DFT results

The (101) surface of Ta4IrCo (space group P4/mcc) (3.9 Å film) was studied in r2SCAN meta-GGA, where its calculated band gap equals 0.00 eV.
The (1 1 0) surface of Ru3ZnSi2 (space group No. 123) (8.2 Å thick) was studied in HSE06 hybrid DFT, where its calculated band gap equals 0.00 eV.
The (11-20) surface of YScAu2Ga2 (space group No. 164) (6.6 Å thick) was studied in HISS, where its calculated band gap equals 0.00 eV.
Within r2SCAN+SOC, La2Rh3Hg (space group No. 166) is found to have a calculated band gap of 0.00 eV.
Ga5P2Sb3 (space group No. 44) was studied in HSEsol, where its calculated band gap equals 0.75 eV. In experiments on GaP0.40Sb0.60 (alloy, zinc blende, F-43m), the band gap is 1.04 eV (film, 300 K, spectroscopic ellipsometry).
Within r2SCAN meta-GGA, the (0 0 1) surface of Ca5Se4Te (space group No. 87) (11.9 Å thick) is found to have a calculated band gap of 2.51 eV.
Within DFT (PBEsol), a (001) film of PbF3 (about 9 Å thick) is found to have a calculated band gap of 2.32 eV.
Within DFT (PBEsol), the (0 1 0) surface of Mg2CdSe3 (space group No. 9) (12.7 Å thick) is found to have a calculated band gap of 2.11 eV.
Within HSE06 hybrid DFT, K2Ni4Te3Se (space group No. 38) is found to have a calculated band gap of 0.00 eV.
Within r2SCAN+D3(BJ), a sheet of Bi2Se2Te (space group R3m) (1 layer) is found to have a calculated band gap of 1.23 eV. In experiments on bulk Bi2Se2Te (alloy, R-3m), the band gap is 0.25 eV (ARPES at 10-80 K).
Within HISS, Ti4CO5 (space group No. 12) is found to have a calculated band gap of 0.00 eV.
Within DFT (PBEsol), the (100) surface of TmCo2Ge2 (space group I4/mmm) (3.9 Å film) is found to have a calculated band gap of 0.00 eV.